We ran CAM-B3LYP on Zn2MgO3 [P3m1, trigonal] (+4.5% (0001) biaxial strain, out-of-plane dimension fixed) and found that its calculated bandgap is 5.8 eV. In experiments on Zn2MgO3 (alloy, P63mc), the band gap is 3.99 eV (film, optical transmission).
We ran mBEEF on BiAgO2 [P21/m, monoclinic] and found that its energy difference ΔE with respect to the C2/m phase is -17.81 meV atom⁻¹.
We ran r²SCAN on Pb2Ag4S2Te3Se [P1, triclinic] and found that its density of states N(E) averaged over approximately EF ± 0.4 eV is 0.464 states/eV per atom, its Hill shear modulus is 9.17 GPa, its Hill-averaged Young's modulus is 25.67 GPa, its Poisson's ratio (Hill) is 0.400, its isotropic aggregate VP is 2.965 km/s and its transverse sound velocity vt of the polycrystalline aggregate is 1.212 km/s.
We ran r²SCAN on MgSe2 [I4/mcm, tetragonal] and found that its average volume per atom is 21 Å^3/atom.
We ran r²SCAN on Pb3Ge2Si [Imm2, orthorhombic] (in the unit cell of Sn3Ge2Si) and found that its density of states N(E) averaged over approximately EF ± 0.2 eV is 0.079 states/eV per atom.
When Bi3Sr6IBr2 [C2/m, monoclinic] (+4.5% (001) biaxial strain) is calculated with MACE-MPA-0 (machine-learned potential), the total energy per atom referenced to zero strain is 20.66 meV atom⁻¹ and the average of the two in-plane principal stresses (tension taken as positive) is 1.727 GPa.
We ran r²SCAN on Fe2RuOsP8 [C2/m, monoclinic] (+2% uniaxial strain parallel to [001]) (remark: without LO-TO splitting) and found that its highest optical phonon frequency at Γ is 496 cm-1.
When LuRbTe2 [R-3m, rhombohedral] (in the unit cell of CsLuTe2) is calculated with r²SCAN, the calculated bandgap is 1.8 eV.
When MgInCu4 [F-43m] is calculated with GGA-PBEsol, the density of states N(E) averaged over approximately EF ± 0.2 eV is 0.454 states/eV per atom, the direction-averaged Drude plasma frequency is 6.765 eV and the direction-averaged ρλ is 8.631 10⁻¹⁶ Ω m².
We ran HSE on W4ZrSc [F-43m, cubic] and found that its density of states N(E) averaged over approximately EF ± 0.2 eV is 0.576 states/eV per atom, its Hill shear modulus is 82.86 GPa, its Hill-averaged Young's modulus is 220.2 GPa, its elastic stiffness coefficient c11 is 301.7 GPa, its elastic stiffness coefficient c12 is 170.2 GPa and its elastic stiffness coefficient c44 is 96.73 GPa.
When ordered PtI0.75Br1.25 [P1, triclinic] is calculated with r²SCAN, the one-third of the trace of the high-frequency dielectric tensor is 6.575 and the static refractive index n(0) averaged over directions is 2.564.
We ran HSE on Al9Ni2Ti [P-1, triclinic] (remark: doubtful: the cell and its end members may not have kept one structure) and found that its NiAl3–TiAl3 mixing energy (C2/m endmembers as reference) is 60.28 meV atom⁻¹.